compound & symmetry & method & result & experimental value \\
\hline
Tl2Bi2SnS6 & P-31m, no. 162 & r²SCAN+rVV10 & volume per atom 27.4 A^3/atom & - \\
RbNaO & P4/nmm, no. 129 & PBE & formation energy -1.04 eV/atom & - \\
LiZr2P2N & P-3m1, no. 164 & r2SCAN & ρ 4.54 g/cc; formation energy with respect to competing phases 279 meV/atom; crystal binding energy relative to isolated atoms 5.22 eV/atom; DOS at the Fermi level 0.28 per eV per atom & - \\
RbTl4F5 & I4/m & HSEsol & formation energy -1.85 eV/atom & - \\
TaVGeC & P63mc, no. 186 & PBE & net spin moment 0.00 μB/atom & - \\
La2BiAs & R-3m & r2SCAN & formation energy -1.55 eV/atom & - \\
Ge2W5As2Te10 & P-6m2, no. 187 & HSE06 & computed direct band gap 1.24 eV & - \\
Ti3Rh3Ga2Si & P-62m, no. 189 & r2SCAN & net spin moment 0.00 μB/atom & - \\
double perovskite Lu2NiMnO6 & - & r²SCAN+U & largest local moment 2.70 μ_B; spontaneous magnetization 0.55 T; magnetic energy difference ΔE = E_other − E_FM (lowest-energy other order) 9 meV per magnetic atom & saturation moment per atom = 0.52 μB (2.5 K, magnetometry) \\
LiRuO3 & P6322, no. 182 & r2SCAN & formation energy -1.44 eV/atom & - \\
Hg2WO4 & P2/c & HSE06 & computed bandgap 2.79 eV & - \\
Cs2NaAgBr6 & I4/m, no. 87 & HSE06 & computed direct band gap 0.71 eV & - \\
Mn16O31 & Fmm2, no. 42 & a learned potential, quasi-harmonic to first order, on a structure that the potential relaxed and DFT didn't & orientationally averaged coefficient of linear thermal expansion α at 300 K from a machine-learned interatomic potential 5.1 ppm/K; average linear CTE (300–1000 K, MLIP) 6.8 ppm/K; Grüneisen parameter γ at 300 K (MLIP) 1.06; thermal pressure coefficient αK_T at 300 K (MLIP) 3.25 MPa/K; a-axis CTE at 300 K (MLIP) 5.0 ppm/K; linear thermal expansion coefficient along the b axis at 300 K from a machine-learned potential 5.7 ppm/K & - \\
Rb3AuSi4 & Pmmn, no. 59 & r²SCAN+rVV10 & volume per atom 31.1 A^3/atom & - \\
Rh2VSn & Fm-3m, no. 225 & r2SCAN & net spin moment 0.74 μB/atom & - \\
Ni3Os2O8 & P1, no. 1 & r²SCAN+U & formation energy -1.18 eV/atom & - \\
CdSiTe3 & C2/m, no. 12 & vdW-DF3-opt2 & volume per atom 33.1 A^3/atom & - \\
Li4Fe3VO8 & Cmm2, no. 35 & r²SCAN+U & computed bandgap 1.14 eV & - \\
Fe2Co4SiAs & P4/mmm, no. 123 & r2SCAN & volume per atom 11.5 A^3/atom & - \\
NaRuIrO6 & P312, no. 149 & r2SCAN & net spin moment 0.00 μB/atom & - \\
LaAlCO & P4/nmm, no. 129 & r²SCAN+D4 & ρ 4.58 g/cc & - \\
phosphorus tribromide & Pnma, no. 62 & r²SCAN+rVV10 & ρ 3.56 g/cc; formation energy with respect to competing phases -55 meV/atom; crystal binding energy relative to isolated atoms 2.39 eV/atom & density = 3.47 g/cm³ (from unit cell) \\
ReOF5 & P-1 & r²SCAN+rVV10 & lattice energy (E_latt) 59.9 kJ mol⁻¹ & - \\
Li4MgAs2 & R-3m, no. 166 & r2SCAN & volume per atom 16.3 A^3/atom & - \\